formula; space group; system; method; remark; result; experiment
beta1-Cu3Al; -; -; DFT (PBE); -; "average DOS within approximately ±0.2 eV of the Fermi level 0.276 states/eV per atom; mean Fermi speed 11.66 10⁵ m/s; unscreened plasma energy averaged over polarisation directions 9.031 eV; bulk resistivity × MFP, directional mean 7.248 10⁻¹⁶ Ω m²"; -
Sc3CuS3Te2; P-62m; -; DFT (PBE); -; "length of lattice vector a 9.099 Å; unit cell dimension c 4.159 Å; crystallographic density D_x 3.061 g/cm3; mean nearest-neighbour distance 2.424 Å"; -
PbTiO3; Amm2; +0.75% biaxial strain in the (001) plane; SevenNet-l3i5 (machine-learned potential); -; volume 13.2 A^3/atom; unstrained PbTiO3 (P4mm): volume = 12.68 Å³/atom (298 K, diffraction)
In3Ga3NAs5; Pm; +0.8% axial strain in the [001] direction; DFT (PBEsol); -; "longest N bond length in the first coordination shell 2.304 Å; average lateral strain -0.199 %"; -
Mg3Pb3S5Se; P3m1; -; DFT (PBEsol); -; volume 21.9 A^3/atom; -
WTaS2Se2; -; sheet; DFT (PBE); -; "mean nearest-neighbour distance 2.487 Å; vertical distance between the top and bottom atoms 3.362 Å; length of lattice vector a 3.338 Å; b-axis length 5.789 Å; Ta-site bond length averaged over the 6 nearest neighbours 2.547 Å"; -
Nb2O5; P21/m; +1.2% uniaxial strain along [100]; PBE+D3(BJ); -; "longest O bond length in the first coordination shell 2.197 Å; average lateral strain -0.376 %"; -
Pb3C2Ge; P3m1; at 1 GPa; PET-OMAD-S (machine-learned potential); -; volume 21.7 A^3/atom; -
NbRuO4; Cmmm; -; r2SCAN meta-GGA; doubtful: the average over energy may be far from the value at the Fermi level itself, and can even change the other way; average DOS within approximately ±0.2 eV of the Fermi level 0.586 states/eV per atom; -
SnSi7C8; Pm; -; DFT (PBE); -; electron band mass 0.36 m_0; -
KFe2Sb2; I4/mmm; -; DFT (PBEsol); -; "spin polarisation near the Fermi level 10.93 %; largest atomic spin magnetic moment 2.067 μB"; -
Sc2Ga2AlN5; C2/m; -; r2SCAN meta-GGA; -; formation energy -1.20 eV per atom; -
Zr3AlN; Cmcm; (001) in-plane biaxial strain of -1%; DFT (PBE); -; volume 17.3 A^3/atom; -
Ni; Im-3m; -; revPBE; -; magnetization M 0.56 Bohr magnetons per atom; Ni (bcc, Im-3m): saturation moment per atom = 0.52 μB (film, grown on GaAs(100), thickness up to 3.5 nm)
TaRe2S5Se; -; two-dimensional (2D) nanosheet, uniaxial ΔL/L_0 = +1.2% along the in-plane direction orthogonal to a shortest lattice vector; r2SCAN meta-GGA; doubtful: the average over energy may be far from the value at the Fermi level itself, and can even change the other way; average DOS within approximately ±0.2 eV of the Fermi level 0.344 states/eV per atom; -
AuAlAsCl; R3m; -; HSE06 hybrid DFT; -; calculated E_g (direct) 1.797 eV; -
FeCoPtNi; Pmm2; -; DFT (PBEsol); doubtful; "average DOS within approximately ±0.2 eV of the Fermi level 1.023 states/eV per atom; mean Fermi speed 2.774 10⁵ m/s; spin polarisation near the Fermi level -60.31 %"; -
NbSiC2; P3m1; -; DFT (PBE); -; "crystallographic density D_x 4.851 g/cm3; mean nearest-neighbour distance 1.973 Å; length of lattice vector a 3.233 Å; unit cell dimension c 10.96 Å; Nb-site bond length averaged over the 4 nearest neighbours 2.076 Å"; -
Al2PAs; P-4m2; +1.5% shear strain between [100] and [001]; DFT (PBE); -; "ΔE vs. the undeformed cell 0.865 meV per atom; shear stress τ 0.835 GPa"; -
MnP-type VAs; -; -; DFT (PBEsol); -; average DOS within approximately ±0.2 eV of the Fermi level 0.564 states/eV per atom; -
CdSeO4; F-43m; at 1.5 GPa; DFT (PBEsol); -; volume 26.5 A^3/atom; -
BaSrMg4Bi4; P-3m1; +2.4% uniaxial strain along [1-100], other dimensions held; DFT (PBE); -; calculated E_g (direct) 0.276 eV; -
cubic InN; -; -; HSE06 hybrid DFT; -; calculated band gap E_g 0.39 eV; band gap = 0.61 eV (zincblende, direct)
NaLi2H3; P-3m1; -2% axial strain in the [11-20] direction; DFT (PBEsol); -; average lateral strain 0.262 %; -
MgZnSSe; P3m1; +3% biaxial strain in the (0001) plane; revPBE; -; calculated band gap E_g 1.65 eV; -
CaPb2Zr3O9; P4mm; -; MACE-MPA-0+D3(BJ) (machine-learned potential); -; volume 14.8 A^3/atom; -
Mg4CuO5; R-3m; -; r2SCAN meta-GGA; -; "average DOS within approximately ±0.2 eV of the Fermi level 0.429 states/eV per atom; spin polarisation near the Fermi level -100 %; largest atomic spin magnetic moment 0.663 μB"; -
ZrTa2Nb3N6; Cm; +1.5% axial strain in the [001] direction; DFT (PBEsol); -; "length of lattice vector a 12.15 Å; b-axis length 2.975 Å; unit cell dimension c 7.671 Å; crystallographic density D_x 10.54 g/cm3; mean nearest-neighbour distance 2.181 Å; minimum first-shell coordination distance d_min of Nb 2.161 Å"; -
Ta2NbCN2; Imm2; (001) in-plane biaxial strain of +2%; DFT (PBE); -; "longest C bond length in the first coordination shell 2.228 Å; out-of-plane strain normal to (001) -1.435 %"; -
CuGaSSe; Cc; (100) in-plane biaxial strain of -1.2%; B3LYP; -; calculated band gap E_g 1.85 eV; unstrained CuGaSSe (I-42d): band gap = 2.08 eV (experimental value quoted from Samanta)
willemite-II Si3N4; -; (111) in-plane biaxial strain of -2.4%; GFN1-xTB (tight binding); -; "hole eff. mass (directional harmonic avg.) 2.278 m_0; ΔE vs. the undeformed cell 16.59 meV per atom; direction-averaged in-plane stress σ_ip (positive for tension) -10.84 GPa"; -
PbGeP2; I-42d; -; DFT (PBE); without LO-TO splitting; highest Γ-point phonon frequency 353 cm^-1; -